{"compound": "C2SiSn", "space_group": "P3m1", "method": "PBE", "hole conductivity effective mass (directional harmonic mean) [mₑ]": 0.459, "shear modulus (VRH average) [GPa]": 114.4, "Young's modulus E in the Hill approximation [GPa]": 276.1, "single-crystal elastic constant C11 [GPa]": 318.2, "single-crystal elastic constant C12 [GPa]": 84.66}
{"compound": "hexagonal GeO2", "method": "LDA", "cell volume per atom [Å^3/atom]": 13, "lab value": "volume = 13.54 Å³/atom (298 K, diffraction)"}
{"compound": "IPW", "system": "freestanding sheet", "method": "PBE", "electronic DOS in a window of about ±0.2 eV centered on the Fermi energy [states/eV per atom]": 0.518}
{"compound": "Gd3AlC", "space_group": "Pm-3m", "system": "-0.5% biaxial strain in the (001) plane", "method": "CHGNet 0.3.0 (machine-learned potential)", "energy difference ΔE with respect to the unstrained lattice [meV/atom]": 0.404, "average in-plane normal stress (+ tensile, − compressive) [GPa]": -0.502}